Computed values

Formula & Symmetry & Case & Functional & Remark & Formation energy from the elements [eV atom⁻¹] & expt. \\
\hline
Sc2In2TeSe3 & R3m & - & MACE-MPA-0 (machine-learned potential) & - & -1.10 & - \\
NbMo4WCN5 & Pm & - & hybrid DFT (HSE06) & - & -0.42 & - \\
CuInS2 & Pnma & - & hybrid DFT (HSE06) & - & -0.55 & CuInS2 (I-42d): formation enthalpy = -222 kJ/mol (give or take 0.034, from 902 to 1,110 K, by Knudsen-cell mass spectrometry) \\
Rh14SiGe & Fmm2 & - & MACE-MPA-0 (machine-learned potential) & - & -0.12 & - \\
Hf4Ti3C2N5 & R3m & - & r2SCAN+SOC & doubtful: it includes the strain energy of another functional's geometry & -1.68 & - \\
Pb3CdS2Te2 & Pm & - & DFT (LDA) & doubtful: it includes the strain energy of another functional's geometry & -0.40 & - \\
Se2F & P1 & - & rVV10 & - & -0.66 & - \\
TiCu5 & F-43m & - & SevenNet-l3i5 (machine-learned potential) & - & -0.05 & - \\
SnGe7Te4 & Cm & - & hybrid DFT (HSE06) & doubtful: it includes the strain energy of another functional's geometry & 0.04 & - \\
Mg4Y3Cu2 & C2/m & - & DFT (LDA) & doubtful: it includes the strain energy of another functional's geometry & -0.06 & - \\
Be2ZnTe3 & Cc & - & MACE-MPA-0 (machine-learned potential) & - & -0.42 & - \\
AgSeO3 & P-1 & 2D slab, 1 layer & r2SCAN+D3(BJ) & - & -0.41 & - \\